Calculations on tetragonal RuSn2 in I4/mcm (-0.8% equibiaxial strain in (100)) with r2SCAN meta-GGA yield a softest optical mode frequency at q = 0 (negative if unstable) of 74.64 cm^-1.
With r2SCAN meta-GGA, we obtain for tetragonal Ta4Nb3W in P4/mmm a cell volume per atom of 17.7 Å3/atom.
Calculations on orthorhombic ordered Ga0.75Al0.25P0.5Sb0.5 in Cmm2 with r2SCAN meta-GGA yield an incompressibility of 67 GPa.
With BLYP, we obtain for tetragonal diplatinum silicide (-1.2% equibiaxial strain in (100)) a cell volume per atom of 16.6 Å3/atom. In the lab, unstrained Pt2Si (I4/mmm) shows a volume of 15.49 Å³/atom (diffraction).
With PET-OMat-S (machine-learned potential), we obtain for monoclinic Nb3V2Fe in P2/m a cell volume per atom of 15.3 Å3/atom.
With LDA (VWN), we obtain for tetragonal BaAu2GaGe in I-4m2 an average DOS within approximately ±0.2 eV of the Fermi level of 0.459 states/eV per atom.
With DFT-LDA, we obtain for orthorhombic BAl3N3P in Amm2 a cell volume per atom of 10.8 Å3/atom.
With TASK, we obtain for tetragonal CoPt3Ni4 in P4/mmm an average DOS within approximately ±0.2 eV of the Fermi level of 1.107 states/eV per atom, a spin polarization near EF of -70.73 % and a maximum site-projected spin moment of 2.071 μ_B.